Simulation summary

Task: estimate the hybrid DFT (HSE06) result for Hg3CdZn2Te6 (010) (space group Cm, monoclinic) (13.4 Å thick film).
Answer: theoretical smallest direct gap 1.617 eV

Task: estimate the DFT-PBE result for the (11-20) surface of Sn2CSi (space group P3m1) (7.8 Å film).
Answer: theoretical smallest direct gap 0.632 eV

Measurements on bulk BiSbSe2Te (tetradymite solid solution, R-3m) find a band gap of 0.3 eV (77 K, scanning tunneling spectroscopy).
Q: What does r²SCAN+D3(BJ) give for a nanosheet of BiSbSe2Te (space group R3m, rhombohedral) (number of layers: 3)?
A: The theoretical smallest direct gap is 0.700 eV.

Experiment gives bulk PbTe (rocksalt, Fm-3m) a smallest direct gap of 0.32 eV (300 K).
Q: What does DFT (LDA) give for the (110) face of lead telluride (PbTe) (space group Fm-3m, cubic) (4.5 Å thick film)?
A: The theoretical smallest direct gap is 1.118 eV.

When bulk SnS2 (CdI2 type (C6), P-3m1) is measured, the smallest direct gap is 2.88 eV (direct transition, optical absorption).
Q: What does HSE03 give for a nanosheet of 1T-tin disulfide (1L)?
A: The theoretical smallest direct gap is 2.494 eV.

Q: What does PBE0@PBE give for Zn4SSe2Te (space group P3m1, trigonal)?
A: The theoretical smallest direct gap is 1.896 eV.

In experiments on bulk Si3N4 (Fd-3m), the band gap is 4.85 eV (powder, soft X-ray emission and absorption).
Task: estimate the DFT (r2SCAN) result for beta-silicon nitride (0001) (5.8 Å thick film).
Answer: theoretical smallest direct gap 2.762 eV

Q: What does WC give for GeSiN2O (space group P2_1, monoclinic)?
A: The theoretical smallest direct gap is 3.813 eV.

Task: estimate the HSE06@PBE result for In2AlAs3 (space group I-4m2).
Answer: theoretical smallest direct gap 0.983 eV

Measurements on BiSb3Te6 (alloy, R-3m) find a band gap of 0.17 eV (FTIR absorption edge).
Task: estimate the PBE+D3 result for BiSb3Te6 (space group Cm, monoclinic) (remark: doubtful: the gap is so narrow that the bands may be crossed or inverted).
Answer: theoretical smallest direct gap 0.033 eV

As measured, BP (F-43m) has a smallest direct gap of 4.25 eV (film, photo- and electroreflectance).
Q: What does hybrid DFT (HSE06) give for the (11-20) face of boron phosphide (BP) (space group R-3m, rhombohedral) (9.7 Å thick film)?
A: The theoretical smallest direct gap is 1.526 eV.

Q: What does HSE06@PBE give for the (111) face of potassium sulfide (K2S) (space group Fm-3m, cubic) (8.3 Å thick film)?
A: The theoretical smallest direct gap is 3.146 eV.

Task: estimate the DFT (r2SCAN) result for AlInZnO4 (11-20) (space group R3m, rhombohedral) (8.2 Å thick film).
Answer: theoretical smallest direct gap 2.306 eV

Measurements on bulk LiTaO3 (R3c) find a smallest direct gap of 4.9 eV (298 K).
Q: What does HSE06@PBE give for the (11-20) surface of ferroelectric LiTaO3 (space group R3c) (10.4 Å film)?
A: The theoretical smallest direct gap is 5.277 eV.

Experiment gives bulk GaN (P63mc) a band gap of 3.5 eV (bulk).
Task: estimate the PBE0@PBE result for wurtzite gallium nitride (10-10) (space group P6_3mc, hexagonal) (8.4 Å thick film).
Answer: theoretical smallest direct gap 3.382 eV

Q: What does HSE06@PBE give for AgSrSF (100) (space group P4/nmm, tetragonal) (4.0 Å thick film)?
A: The theoretical smallest direct gap is 2.275 eV.

In experiments on bulk HfO2 (phase not stated), the smallest direct gap is 5.9 eV.
Q: What does DFT (r2SCAN) give for rutile hafnium oxide (001) (space group P4_2/mnm, tetragonal) (8.0 Å thick film)?
A: The theoretical smallest direct gap is 3.833 eV.

Task: estimate the hybrid DFT (HSE06) result for Ga3In2As4Sb (space group R3m, rhombohedral).
Answer: theoretical smallest direct gap 0.269 eV

Task: estimate the HSE06@PBE result for CdMgSSe (11-20) (space group P3m1, trigonal) (6.3 Å thick film).
Answer: theoretical smallest direct gap 3.361 eV

Q: What does PBE0@PBE give for Sn3S4Se2 (space group C2/m)?
A: The theoretical smallest direct gap is 2.444 eV.

In experiments on bulk AgBr (phase not stated), the smallest direct gap is 4.44 eV (4.2 K, exciton peak plus binding energy, optical absorption).
Q: What does DFT-PBEsol give for wurtzite silver bromide (11-20) (space group P6_3mc, hexagonal) (13.1 Å thick film)?
A: The theoretical smallest direct gap is 1.461 eV.

Q: What does HSE06@PBE give for tetragonal gamma-lithium aluminate (001) (9.4 Å thick film)?
A: The theoretical smallest direct gap is 5.451 eV.

Q: What does HSE06@PBE give for a sheet of Ga3Se2S (space group Cm) (2 layers)?
A: The theoretical smallest direct gap is 2.451 eV.

Experimentally, bulk BAs (F-43m) has a smallest direct gap of 4.12 eV (298 K, ellipsometry).
Q: What does HSE06@PBE give for the (110) surface of cubic BAs (space group F-43m) (20.4 Å film)?
A: The theoretical smallest direct gap is 2.266 eV.